Computed values

Sc<sub>2</sub>Se<sub>2</sub>Te (Immm), biaxially strained by +1% in the (001) plane by DFT (r2SCAN) → volume per atom 27 Å3/atom
Zn<sub>2</sub>LaSrSi<sub>2</sub> (P-3m1) by SevenNet-l3i5 (machine-learned potential) (remark: without LO-TO splitting) → highest optical phonon frequency at Γ 264 1/cm
AuSrO<sub>2</sub> (Cmmm) by hybrid DFT (HSE06) (remark: doubtful: it includes the strain energy of another functional's geometry) → ΔH<sub>f</sub> -1.4 eV per atom
In<sub>2</sub>ZnCu<sub>2</sub>Se<sub>5</sub> (Cm), cell parameters taken from Cu<sub>2</sub>CdIn<sub>2</sub>Se<sub>5</sub> by MACE-MPA-0+D3(BJ) (machine-learned potential) → arithmetic mean of the Voigt and Reuss shear moduli 19.51 GPa, Hill-averaged Young's modulus 51.39 GPa, Hill-averaged Poisson ratio 0.317, polycrystalline longitudinal elastic wave velocity v<sub>l</sub> 3.680 km/s, polycrystalline shear wave velocity 1.904 km/s, Debye temperature from elastic constants 216.4 K
bismuth tungstate (Aea2), under biaxial strain of -4.5% in the (001) plane, other dimensions fixed by GAM → calculated electronic band gap 2.0 eV
B2 FeCo (Pm-3m), uniaxial strain ∥ [001]: +1.6%, transverse dimensions constant by mTASK → near-Fermi-level density of states (DOS, window half-width ≈ 0.2 eV) 0.164 states/eV per atom, Fermi-surface average of v<sub>F</sub> 11.36 10⁵ m/s, spin polarisation near the Fermi level 35.58 %, maximum local spin moment 3.137 μB; vs experiment: unstrained FeCo (Pm-3m): ordered moment = 2.9 μB (for Fe)
Ru<sub>3</sub>WAl<sub>2</sub>Ti<sub>2</sub> (P4mm) by hybrid DFT (HSE06) (remark: without LO-TO splitting) → highest optical phonon frequency at Γ 404 1/cm
Be<sub>4</sub>CsAs<sub>3</sub> (P4/mmm), uniaxial strain ∥ [001]: +3%, transverse dimensions constant by B3PW91 → calculated smallest valence-to-conduction band gap at the same k-point 1.858 eV
L10 RhTi, biaxially strained by +2% in the (001) plane by hybrid DFT (HSE06) → near-Fermi-level density of states (DOS, window half-width ≈ 0.2 eV) 0.777 states/eV per atom, Fermi-surface average of v<sub>F</sub> 5.586 10⁵ m/s
YBiO4 (I41/amd) by DFT (r2SCAN) → ΔH<sub>f</sub> -2.1 eV per atom
FeN (I4/mmm) by PET-OMat-S (machine-learned potential) → bulk elastic modulus 216 GPa; vs experiment: FeN (P63/mmc): bulk modulus = 185 GPa (single crystal, single-crystal synchrotron XRD in a diamond anvil cell)
HfPdSb (P-62m), +1% biaxial strain in the (0001) plane, other dimensions held by CHGNet 0.3.0 (machine-learned potential) → E(ε) − E(0) 2.934 meV atom⁻¹, direction-averaged in-plane stress σ<sub>ip</sub> (positive for tension) 2.343 GPa
GaPd<sub>6</sub>Ca<sub>2</sub> (C2/m), +1% uniaxial strain parallel to [100] by r2SCAN+rVV10 → near-Fermi-level density of states (DOS, window half-width ≈ 0.2 eV) 0.324 states/eV per atom
rock-salt cadmium sulfide by r2SCANh → calculated smallest valence-to-conduction band gap at the same k-point 2.955 eV; vs experiment: CdS (P63mc): band gap = 2.4 eV (bulk)
Al<sub>4</sub>P<sub>3</sub>As (R3m), cell parameters taken from Ga<sub>4</sub>P<sub>3</sub>As by DFT (PBEsol) → calculated electronic band gap 1.2 eV
Sc<sub>2</sub>GaN<sub>3</sub> (Cmcm), biaxially strained by -1.5% in the (100) plane by hybrid DFT (HSE06) → calculated smallest valence-to-conduction band gap at the same k-point 2.378 eV
Ru2Cu3PtAl6 (P4/mmm) by PET-OMat-S (machine-learned potential) → volume per atom 14 Å3/atom
Nb<sub>2</sub>Mg<sub>4</sub>S<sub>9</sub> (P6<sub>3</sub>/m) by DFT (r2SCAN) → ΔH<sub>f</sub> -1.3 eV per atom
Cu<sub>4</sub>Pt<sub>3</sub> (R3m), biaxially strained by -1% in the (0001) plane by DFT (r2SCAN) → volume per atom 13 Å3/atom
Ag<sub>3</sub>Ni<sub>4</sub> (I4/mmm) by DFT (PBEsol) → ΔH<sub>f</sub> 0.2 eV per atom
Zn<sub>4</sub>Hg<sub>2</sub>S<sub>2</sub>Te<sub>3</sub>Se (Cm) by PET-OMat-S+D3(BJ) (machine-learned potential) → volume per atom 26 Å3/atom
Pd<sub>3</sub>V (Pm-3m), uniaxial strain ∥ [001]: +4.5%, transverse dimensions constant by DFT (r2SCAN) → average nearest-neighbour interatomic distance 2.741 Å, shortest Pd–neighbor distance in the first coordination shell 2.741 Å, maximum first-shell bond length around palladium 2.804 Å
magnesium orthogermanate (P-3m1) by rigid-ion Morse (force field) → volume per atom 11 Å3/atom; vs experiment: Mg2GeO4 (Fd-3m): volume = 10.01 Å³/atom (diffraction)
GaNiIrCd (F-43m) by DFT (PBEsol) → near-Fermi-level density of states (DOS, window half-width ≈ 0.2 eV) 0.501 states/eV per atom, Fermi-surface average of v<sub>F</sub> 5.026 10⁵ m/s, elastic stiffness constant C<sub>11</sub> 174.4 GPa, elastic stiffness constant C<sub>12</sub> 193.6 GPa, elastic stiffness constant C<sub>44</sub> 48.79 GPa